Task: estimate the GGA-PBEsol result for a (001) thin film of Ni₂PtCo₃ (about 10 Å thick, with Fe for the outermost Co).
Answer: magnetic moment 1.37 μB/atom

Q: What does HSE give for a (100) thin film of Ga₂Nb₂Ti (about 14 Å thick (on the ordered crystal's own axes), with Ge for the outermost Ga)?
A: The magnetic moment is 0.23 μB/atom.

Task: estimate the BEEF-vdW result for a freestanding sheet of Bi₂NiF₈ (No. 12) (2 layers) (remark: not the ground state).
Answer: magnetic moment 0.18 μB/atom

Task: estimate the GGA-PBEsol result for Fe5CoNi4 (P4/m).
Answer: magnetic moment 1.65 μB/atom

Q: What does GGA-PBEsol give for NiFe₃Mn (No. 160) (remark: doubtful)?
A: The magnetic moment is 0.11 μB/atom.

Task: estimate the BEEF-vdW result for Co₇Nb₂ (No. 12).
Answer: magnetic moment 0.69 μB/atom

Q: What does r²SCAN give for the (100) surface of CoIr₂Ru (No. 139) (7.5 Å film)?
A: The magnetic moment is 0.88 μB/atom.

Task: estimate the DFT-LDA result for OsRuPu₂B₈ (No. 38) (remark: not the ground state).
Answer: magnetic moment 0.73 μB/atom

Task: estimate the HISS result for the (11-20) surface of CoAu2AgIn (P3m1) (6.5 Å film).
Answer: magnetic moment 0.41 μB/atom

Q: What does DFT-LDA give for a (001) thin film of NiPd₄ (about 9 Å thick ({100} on the underlying cubic axes))?
A: The magnetic moment is 0.37 μB/atom.

Q: What does r²SCAN give for Ni2AuCu (I-4m2)?
A: The magnetic moment is 0.31 μB/atom.

Q: What does r²SCAN give for Ba2RhNi (R3m)?
A: The magnetic moment is 0.16 μB/atom.

Q: What does HSE give for a (110) thin film of Cu₄Ni (about 8 Å thick ({210} on the underlying cubic axes), with Ir for the outermost Cu)?
A: The magnetic moment is 0.37 μB/atom.

Q: What does GGA-PBEsol give for the (11-20) surface of Ni₇Pd (No. 166) (5.0 Å film)?
A: The magnetic moment is 0.67 μB/atom.

In experiments on LaCoPO (P4/nmm), the net moment is 0.0825 μB/atom (at 2 K, from Arrott plots of the magnetisation, on a powder).
Q: What does HSE12s give for LaCoPO (P4/nmm)?
A: The magnetic moment is 0.17 μB/atom.

Q: What does GGA-PBEsol give for the (10-10) surface of CrBaS₃ (No. 194) (17.1 Å film)?
A: The magnetic moment is 0.36 μB/atom.

Q: What does HISS give for MnCd₄S₄Se (No. 82)?
A: The magnetic moment is 0.50 μB/atom.

Q: What does r²SCAN give for NiCo₂Ir (No. 187)?
A: The magnetic moment is 1.31 μB/atom.

Task: estimate the vdW-DF-cx result for the (010) surface of Ca2NiWO6 (P21/c) (11.0 Å film).
Answer: magnetic moment 0.20 μB/atom

Task: estimate the rev-vdW-DF2 result for InRuI₆ (No. 5).
Answer: magnetic moment 0.12 μB/atom

Task: estimate the HSE result for the (110) surface of Al₅Cu₂Ni₂Co (No. 99) (8.2 Å film).
Answer: magnetic moment 0.12 μB/atom

Q: What does GGA-PBEsol give for Ru2RhCo4 (Cm)?
A: The magnetic moment is 0.81 μB/atom.

Q: What does HISS give for the (11-20) surface of CsMnBiCl6 (P312) (3.4 Å film)?
A: The magnetic moment is 0.56 μB/atom.

Task: estimate the GGA-PBEsol result for the (100) surface of NiMn₃ (No. 139) (3.5 Å film).
Answer: magnetic moment 3.14 μB/atom